When a two-dimensional structure of MoSeTe in P6₃mc (1 layer) is calculated with DFT (LDA) (remark: doubtful), the electron affinity χ is 3.63 eV.
We ran DFT (r2SCAN) on the (10-10) surface of SnGe in P-3m1 (7.4 Å film, hydrogen-capped) and found that its electron affinity χ is 4.21 eV.
In the lab, In2O3 (Ia-3) shows an electron affinity of 4.5 eV. We ran TPSS on a (0001) slab of corundum-type indium(III) oxide (9.7 Å film) and found that its electron affinity χ is 4.73 eV.
When a (010) slab of SnTiO₄ in Cmmm (6.7 Å film) is calculated with DFT-PBE, the electron affinity χ is 5.08 eV.
When a two-dimensional structure of PbSiCS in R3m (1 layer) is calculated with DFT (r2SCAN) (remark: doubtful), the electron affinity χ is 3.73 eV.
In experiments on CdS (P63mc), the electron affinity is 4.5 eV (n-type). We ran LAK on a (11-20) slab of wurtzite cadmium sulphide (6.2 Å film) and found that its electron affinity χ is 3.86 eV.
In experiments on GaSe (phase not stated), the electron affinity is 3.35 eV. When a two-dimensional structure of delta-gallium selenide in P6₃mc (2 layers) is calculated with r2SCAN+D3(BJ), the electron affinity χ is 3.66 eV.
We ran HSE06@PBE on a (010) slab of ordered In₀.₂₅Ga₀.₇₅P₀.₅As₀.₅ in Cm (6.0 Å film) and found that its electron affinity χ is 4.59 eV.
When a (010) slab of Zn₂MgSe₃ in Imm2 (18.3 Å film) is calculated with TPSS, the electron affinity χ is 3.96 eV.
When a (10-10) slab of wurtzite copper(I) chloride (13.2 Å film) is calculated with DFT-PBE, the electron affinity χ is 4.25 eV.
We ran PBE+D4 on a (010) slab of Ba₃P₄ in Fdd2 (13.8 Å film) and found that its electron affinity χ is 2.16 eV.
When a (11-20) slab of In₃PAsSb in P3m1 (8.7 Å film) is calculated with DFT-PBE, the electron affinity χ is 3.94 eV.
We ran r2SCAN+D4 on a two-dimensional structure of BiSbTe₃ in R3m (1 layer) (remark: doubtful) and found that its electron affinity χ is 4.19 eV.
We ran DFT (r2SCAN) on a (11-20) slab of SnCdPbTe₃ in P3m1 (4.4 Å film) and found that its electron affinity χ is 3.93 eV.
In the lab, WS2 (R3m) shows an electron affinity of 3.62 eV (film, 1 layer, inverse photoemission with UPS). When a two-dimensional structure of 2H-tungsten disulfide (1 layer) is calculated with optB88-vdW, the electron affinity χ is 4.10 eV.
When the (110) surface of K2NaAlF6 in Fm-3m (11.5 Å film) is calculated with DFT (r2SCAN), the electron affinity χ is 1.45 eV.
When the (100) surface of In2PBr in Pmn21 (4.1 Å film) is calculated with HSE06@PBE, the electron affinity χ is 4.12 eV.
Experimentally, the (110) surface of InSb (F-43m) has an electron affinity of 4.59 eV (single crystal, (110) face, photoelectric threshold minus gap). When a (110) slab of zinc blende indium antimonide in F-43m (13.8 Å film) is calculated with DFT (r2SCAN), the electron affinity χ is 3.95 eV.
We ran DFT-PBE on a (10-10) slab of TiSiC₂ in P6₃mc (14.0 Å film) and found that its electron affinity χ is 4.37 eV.
We ran WC on a sheet of BiSbSeSTe and found that its electron affinity χ is 4.83 eV.
We ran DFT-PBE on a sheet of In3Ga3S3TeSe2 (remark: doubtful) and found that its electron affinity χ is 3.69 eV.
When a (010) slab of ordered Si₀.₅Sn₀.₅ in Cm (6.3 Å film, hydrogen-capped) is calculated with DFT (r2SCAN), the electron affinity χ is 3.36 eV.
As measured, CdSe (wurtzite, P63mc) has an electron affinity of 4.95 eV (300 K). We ran MS2 on a (10-10) slab of wurtzite cadmium selenide (15.2 Å film) and found that its electron affinity χ is 4.52 eV.
In the lab, BN (cubic, F-43m) shows an electron affinity of -0.3 eV. We ran DFT-PBEsol on a (110) slab of boron nitride in F-43m (5.1 Å film) and found that its electron affinity χ is 4.05 eV.
We ran r2SCAN+rVV10 on a two-dimensional structure of Sb₂Se₂Te in R3m (3 layers) (remark: doubtful) and found that its electron affinity χ is 4.19 eV.
When a (100) slab of orthorhombic zinc germanium nitride in Pna2₁ (13.6 Å film) is calculated with PBEsol+D3, the electron affinity χ is 4.26 eV.
When a (100) slab of ordered Ge₀.₅Si₀.₅O₂ in Cmmm (12.3 Å film) is calculated with HSE03, the electron affinity χ is 5.19 eV.
When a (010) slab of AlGaInAs₃ in Imm2 (8.3 Å film) is calculated with DFT-PBEsol, the electron affinity χ is 4.02 eV.
When a two-dimensional structure of Sn₃S₂Se₄ in Cm (2 layers) is calculated with PBEsol+D3 (remark: doubtful), the electron affinity χ is 5.23 eV.
We ran HSE06@PBE on a (11-20) slab of PdRb₂C₂ in P-3m1 (10.7 Å film) and found that its electron affinity χ is 1.18 eV.
When the (100) surface of alpha-CsHF2 in I4/mcm (9.2 Å film) is calculated with DFT (r2SCAN), the electron affinity χ is 0.65 eV.
We ran DFT-PBE on a sheet of Mo4Se3STe4 (remark: doubtful) and found that its electron affinity χ is 3.49 eV.